Formula & Space group & Case & Functional & Remark & Result & lab value \\
\hline
Hg4S2SeTe & #156 & P3m1 ordered phase, 20% dissimilar pairs & PBE+D3 & - & mean atomic volume 29.6 Å^3/atom & - \\
Lu3In2As5 & C2/m & - & SevenNet-l3i5 (machine-learned potential) & without LO-TO splitting & highest Γ-point phonon frequency 171 cm^-1 & - \\
wurtzite GaN & #186 & - & PET-MAD-S 1.6 (machine-learned potential) & - & mean atomic volume 11.4 Å^3/atom & volume = 11.52 Å³/atom (diffraction) \\
HInO2 & #31 & (001)-plane biaxial strain: -2.4% & r²SCAN+D4 & doubtful & harmonic average of the effective mass of holes over crystal directions 1.529 mₑ & - \\
BaGeAs2 & P3m1 & - & DFT-PBE & - & average vF 2.281 10⁵ m/s & - \\
1T-TiSe2 & - & (0001)-plane biaxial strain: -3.6% & r²SCAN+rVV10 & - & mean atomic volume 21.0 Å^3/atom & unstrained TiSe2 (P-3m1): volume = 21.80 Å³/atom (diffraction) \\
Fe3NiP2 & #26 & - & DFT-PBE & - & mean atomic volume 11.0 Å^3/atom & - \\
Mo4SeTe7 & P3m1 & +1.5% biaxial strain in the (0001) plane, other dimensions held & DFT (LDA) & - & E_strain 5.996 meV/atom; avg. in-plane stress (+ = tension) 2.578 GPa & - \\
Na4RuIrO6 & #5 & - & HSE06@PBE & - & calculated energy band gap 0.92 eV & - \\
stishovite (SiO2) & #136 & under uniaxial strain of +4.5% in the [110] direction & DFT-PBEsol & without LO-TO splitting & highest Γ-point phonon frequency 894 cm^-1 & unstrained SiO2 (P42/mnm): highest zone-centre phonon = 966.2 cm⁻¹ (Raman) \\
SrZrGaSb & #38 & +2% [100] uniaxial strain, lateral dimensions fixed & DFT-PBE & doubtful & E_strain 2.966 meV/atom & - \\
VN & #194 & - & DFT-PBEsol & - & mean density of states in a window of roughly ±0.2 eV centred on EF 0.394 states/eV per atom; average vF 2.752 10⁵ m/s; ΔE relative to the WC-type structure 109.2 meV/atom & - \\
Cd2ZnTe3 & #8 & under uniaxial strain of -0.5% in the [001] direction & DFT-PBE & - & effective mass of electrons 0.06 mₑ & - \\
Rb2MnF4 & #139 & (001)-plane biaxial strain: +0.75% & PET-OMat-S (machine-learned potential) & - & mean atomic volume 18.8 Å^3/atom & - \\
guanajuatite (Bi2Se3) & - & - & PBE+D3(BJ) & - & length of lattice vector a 11.66 Å; lattice parameter b 4.120 Å; c-axis length 11.43 Å; mass density 7.921 g/cm^3; mean NN distance 2.812 Å & a = 11.83, b = 4.09, c = 11.62 Å (diffraction, on the paper's own axes); Bi2Se3 (tetradymite, R-3m): density = 7.51 g/cm³ \\
beta-GaS & #194 & - & r²SCANh & - & calculated energy band gap 2.36 eV & band gap = 2.5 eV \\
TaVO5 & P2/m & - & r²SCAN+rVV10 & doubtful & effective mass of electrons 1.09 mₑ & - \\
CdMgSSe & #25 & - & DFT-PBE & - & mean atomic volume 26.3 Å^3/atom & - \\
InAuO & #67 & - & DFT-PBEsol & - & largest Au–ligand distance in the first coordination shell 2.014 Å & - \\
rock-salt ZrN & - & (001)-plane biaxial strain: -3% & DFT-r2SCAN & - & mean density of states in a window of roughly ±0.2 eV centred on EF 0.309 states/eV per atom; average vF 10.58 10⁵ m/s; E_strain 46.98 meV/atom; avg. in-plane stress (+ = tension) -22.50 GPa & - \\
Ta2O5 & #65 & - & TPSS & doubtful: it includes the strain energy of another functional's geometry & E_form -2.82 eV per atom & Ta2O5 (phase not stated): formation enthalpy = -2090 kJ/mol (298 K) \\
BiVO4 & #65 & - & PET-MAD-S 1.6 (machine-learned potential) & - & bulk modulus B0 157 GPa & BiVO4 (C2/c): bulk modulus = 150 GPa \\
SbSI & #62 & +2.25% [001] uniaxial strain, lateral dimensions fixed & PBE+D3(BJ) & - & E_strain 1.211 meV/atom; stress along the uniaxial loading direction (positive for tension) 0.610 GPa & - \\
Te & #221 & (110)-plane biaxial strain: -1.5% & DFT-PBEsol & - & mean atomic volume 30.9 Å^3/atom & unstrained Te (P3121): volume = 34.00 Å³/atom (diffraction) \\